| crystal | symmetry | system | functional | remark | result | experiment |
|---|---|---|---|---|---|---|
| tin silicide (SnSi3) | Pmma | (100) slab, 4.0 Å film, hydrogen-capped | DFT (LDA) | - | excess energy per unit surface area vs. the bulk and free H2 molecules 0.009 J m-2 | - |
| Fe-Ni-Au compound Fe3Ni3Au2 | P2/m | - | LDA (VWN) | - | total magnetic moment per atom 1.2 Bohr magnetons per atom | - |
| TiNiSi2 | - | (100) film, about 8 Å thick (on the ordered crystal's own axes), with Hf for the outermost Ti | DFT-PBEsol | - | work function φ 4.1 eV | - |
| ilmenite-type zinc metatitanate | R-3 | - | DFT-PBEsol | - | E_f -2.5 eV per atom | formation enthalpy = -309.1 kcal/mol (298 K) |
| chalcopyrite copper indium diselenide(110) | I-42d | 10.2 Å film | DFT-PBEsol | - | E_vac − E_CBM 4.5 eV | CuInSe2 (chalcopyrite, I-42d): electron affinity = 4.58 eV (300 K) |
| rutile SnO2 | P42/mnm | - | r2SCAN+D3(BJ) | - | cell volume per atom 12 Å3/atom | volume = 11.91 Å³/atom (diffraction) |
| Mg6As2BiSb | Fmm2 | - | DFT-PBE | - | E_f -0.4 eV per atom | - |
| Heusler Co2MnGa | Fm-3m | (110) surface, 6.0 Å film | DFT-PBEsol | - | mean NN distance 2.395 angstrom; vertical distance between the film's topmost and bottommost nuclei 4.296 angstrom; minimum distance between any two atoms 2.343 angstrom | - |
| Tl-Bi compound TlBi | F-43m | (110) slab, 19.4 Å film | r2SCAN+SOC | doubtful: the cells may differ in a second way, such as a distortion that only some of them made, so their differences needn't come from the stated change | near-Fermi-level density of states (DOS, window half-width ≈ 0.2 eV) 0.176 states/eV per atom | - |
| hafnium zirconium titanium nitride (HfZrTi2N4) | P-1 | Ti-site Mo (MoTi), 1 in 8 | DFT-PBEsol | - | near-Fermi-level density of states (DOS, window half-width ≈ 0.4 eV) 0.380 states/eV per atom | - |
| zirconium titanium selenide (ZrTiSe4) | P2/m | ultrathin sheet, 3 layers | PBE+D3(BJ) | - | mean NN distance 2.586 angstrom; thickness d from the bottommost to the topmost atom 15.17 angstrom; mean layer spacing 5.974 angstrom | - |
| tin silicide (SnSi7) | Amm2 | - | DFT-r2SCAN | - | unit-cell edge length a 3.939 angstrom; b-axis length 7.903 angstrom; unit-cell parameter c 11.17 angstrom | - |
| La2Y2Sc3AlO12 | P-4 | - | PBE+rVV10L | doubtful: it includes the strain energy of another functional's geometry | E_f -3.5 eV per atom | - |
| palladium nickel germanide (PdNiGe) | P4/nmm | neutral vacant Pd site (VPd), 24-atom cell, from the pure elements | DFT-PBE | doubtful: it includes the strain energy of another functional's geometry | defect formation enthalpy ΔHf 1.1 eV | - |
| molybdenum(IV) sulfide | - | S-site P (PS) in a sheet, 1 in 24 | DFT-r2SCAN | - | unit-cell edge length a 3.196 angstrom; thickness d from the bottommost to the topmost atom 3.096 angstrom; average distance from the dopant site to its 3 nearest neighbors 2.402 angstrom; change in the in-plane area per atom 0.788 % | - |
| ZnSe | P4/nmm | - | PBE+D3(BJ) | - | calculated Eg 1.5 eV | ZnSe (cubic, F-43m): band gap = 2.67 eV (300 K) |
| rubidium tin oxide (Rb2Sn2O3) | R-3m | - | SCAN | - | cell volume per atom 23 Å3/atom | volume = 23.07 Å³/atom (diffraction) |
| titanium niobium germanide (TiNbGe2) | Cmmm | (010) slab, 9.4 Å film | PET-OMAD-S (machine-learned potential) | - | surface energy σ 1.1 J m-2 | - |
| aluminium hydride(010) | Pnnm | 3.7 Å film | DFT-r2SCAN | - | ionization energy 6.6 eV | - |
| molybdic oxide-II | P21/m | - | vdW-DF-cx | - | E_f -2.0 eV per atom | MoO3 (molybdite, Pnma): formation enthalpy = -745.2 kJ/mol (298 K) |
| indium aluminum oxide (In3AlO6) | R3 | - | DFT-PBEsol | - | calculated widest band gap in the vicinity of the Fermi level 1.784 eV; calculated electronic gap between occupied and empty levels 1.784 eV | - |
| Sn2S3Se | P3m1 | - | r2SCAN+D3(BJ) | - | unit-cell edge length a 3.701 angstrom; unit-cell parameter c 24.03 angstrom | - |
| NbTaLiNaO6 | R3 | - | DFT-PBEsol | - | effective mass of electrons 1.16 m₀ | - |
| lutetium tantalate | P2/c | Lu-site Sc (ScLu), 1 in 4 | DFT-PBE | doubtful: this method may have relaxed the cell to another structure than the given one | unit-cell edge length a 4.959 angstrom; b-axis length 5.772 angstrom; unit-cell parameter c 5.227 angstrom; average distance from the dopant site to its 6 nearest neighbors 2.160 angstrom; volume change per atom -0.974 % | - |
| PtSeTe | P3m1 | Al substituting for Pt, 1 in 9 | r2SCAN+D3(BJ) | - | near-Fermi-level density of states (DOS, window half-width ≈ 0.4 eV) 0.266 states/eV per atom | - |
| WSeTe | P63mc | Mo substituting for W, under -1.5% of biaxial strain in the (0001) plane, 1 in 8 | DFT-HSE06 | - | calculated widest band gap in the vicinity of the Fermi level 1.134 eV; calculated electronic gap between occupied and empty levels 1.134 eV | - |
| tin niobium vanadium sulfide (SnNbVS6) | Cm | ultrathin sheet, 1 layer | DFT (LDA) | doubtful | work function φ 6.1 eV | - |
| magnesium zinc oxide (MgZnO2) | P3m1 | (11-20) slab, 6.5 Å film | DFT-PBE | - | calculated smallest direct gap 2.394 eV | MgZnO2 (alloy, P63mc): band gap = 4.5 eV (film) |
| rock-salt tin monotelluride | Fm-3m | Sn-site Ga (GaSn), 1 in 16 | DFT-r2SCAN | doubtful | substitution energy -0.2 eV | - |
| diaspore-type ScHO2(010) | - | 8.1 Å film | DFT-PBE | - | vertical distance between the film's topmost and bottommost nuclei 6.712 angstrom; minimum distance between any two atoms 0.993 angstrom | - |
| SnCd2GeO6 | R3 | - | DFT-PBEsol | - | bulk elastic modulus 169 GPa | - |
| cadmium mercury sulfide (Cd4HgS5) | R3m | (11-20) slab, 6.2 Å film | DFT-PBEsol | - | E_vac − E_CBM 4.3 eV | - |